RuO2 [Pa-3]; DFT (LDA); bulk modulus B 343 GPa [experiment: bulk modulus = 399 GPa (cubic Pa-3)]
PbSb₂O₆ (lead metaantimonate) [R3̄m, rhombohedral]; WC; theoretical lowest direct bandgap 2.203 eV
Ge₄S₂SeTe [Pm, monoclinic], Pm order with 44% unlike pairs; DFT-r2SCAN; theoretical band gap 0.36 eV
SiSn [P3m1, trigonal]; DFT-PBEsol; cell volume per atom 26.7 Å3/atom
Fe₉PtSn₂ [Cmmm, orthorhombic]; MACE-MPA-0 (machine-learned potential); cell volume per atom 13.7 Å3/atom
cristobalite-type boron orthophosphate, +0.8% biaxial strain in the (001) plane; DFT-PBEsol; lowest zone-center optical phonon frequency (negative if imaginary) 218.4 1/cm; mean electronic dielectric constant ε_∞ 2.619; directionally averaged long-wavelength refractive index 1.618; signed birefringence (n_ε − n_ω) 0.003 [experiment: unstrained BPO4 (I-4): size of the birefringence = 0.0052 (at 1014 nm); unstrained BPO4 (high-cristobalite type, I-4): refractive index = 1.597 (at 589 nm, mean index); unstrained BPO4 (tetragonal I-4): electronic permittivity = 2.7 (single crystal, in the basal plane, 300 K, FTIR reflectivity)]
rock-salt gallium monoarsenide; MACE-MPA-0 (machine-learned potential); bulk modulus B 74 GPa [experiment: GaAs (F-43m): bulk modulus = 74.8 GPa]
HfZr₃Se₈ [P4/mmm, tetragonal], at 5 GPa; DFT-PBEsol (remark: doubtful); average DOS within approximately ±0.4 eV of the Fermi level 0.463 states/eV per atom
hexagonal boron nitride, +1% biaxial strain in the (0001) plane, other dimensions held; rev-vdW-DF2; theoretical lowest direct bandgap 3.437 eV [experiment: BN (hexagonal (layered), P63/mmc): smallest direct gap = 6.42 eV (film, 300 K, photocurrent excitation spectroscopy)]
Ti₃W₄ [Fmmm, orthorhombic], +1.6% uniaxial strain along [001]; r2SCAN+rVV10; average DOS within approximately ±0.2 eV of the Fermi level 1.119 states/eV per atom
Sb3Ga4As7 [R3m]; PET-MAD-S 1.6 (machine-learned potential) (remark: doubtful: the cells may differ in a second way, such as a distortion that only some of them made, so their differences needn't come from the stated change); ΔH_f -0.17 eV per atom
monoclinic hafnium(IV) oxide [P2₁/c, monoclinic]; PBE0; theoretical lowest direct bandgap 6.358 eV [experiment: smallest direct gap = 5.61 eV (monoclinic, powder, 300 K, diffuse reflectance)]